Computed values

NbNaO₃ (Cmc2₁, No. 36)
functional: r2SCANh
computed bandgap: 4.1 eV
measured: NbNaO3 (Pbcm): band gap 3.26 eV

WTe₅ (Cmcm, No. 63), (013) face
functional: r2SCAN+rVV10
specific surface energy: 0.2 J m⁻²

K2PdP2 (Cmcm)
functional: TASK
computed energy difference ΔEg between the smallest direct and fundamental band gaps in TASK: 0.11 eV

Mg2Ti3AlB12 (P6/mmm)
functional: DFT-r2SCAN
ΔHf: -0.6 eV atom⁻¹

BAs (P6₃mc, No. 186)
functional: DFT-HSE06
computed smallest direct band-gap energy Eg,dir: 3.24 eV
bandgap calculated with spin–orbit coupling (SOC): 1.84 eV
measured: BAs (zinc blende, F-43m): smallest direct gap 4.12 eV (300 K, spectroscopic ellipsometry); BAs (zincblende, F-43m): band gap 1.83 eV (single crystal, UV-Vis transmission)

SnGeS2 (Pmc21)
functional: r2SCANh
total magnetic moment per atom: 0.0 μ_B/atom

Hf₂CI₂ (P3̄m1, No. 164)
functional: r2SCAN+D4
volume per atom: 23 Å³/atom

NbBiOF₆ (Aem2, No. 39)
functional: r2SCANh
computed smallest direct band-gap energy Eg,dir: 4.64 eV
density: 5.10 g/cm³

AlN (F4̄3m, No. 216), temperature: 300, grain: 20
functional: DFT-r2SCAN
highest principal lattice thermal conductivity (LTC) at 300 K from an r2SCAN phonon BTE calculation: 312.67 W/m-K
isotope-pure κph at T = 300 K, averaged over directions (BTE, r2SCAN): 313.00 W/m-K
four-phonon (4ph) share of scattering among the phonons responsible for heat transport at 300 K from the Peierls–Boltzmann equation in r2SCAN: 2.0 %
phonon mean free path at 50% cumulative lattice thermal conductivity at 300 K (BTE, r2SCAN): 169.9 nm
r2SCAN-BTE κl ∥ a at 300 K: 312.67 W/m-K
lattice thermal cond. κ_latt ∥ b (T = 300 K, r2SCAN, Boltzmann eq.): 312.67 W/m-K
measured: AlN (P63mc): thermal conductivity 285 W/(m K) (295 K)

PdBe₃Te₄ (P4̄m2, No. 115)
functional: DFT-HSE06
computed smallest direct band-gap energy Eg,dir: 1.98 eV

MnCoBi₂O₆ (C2/c, No. 15)
functional: r2SCAN+U
incompressibility: 131 GPa

WBO4 (Amm2)
functional: DFT-r2SCAN
ΔHf: -2.2 eV atom⁻¹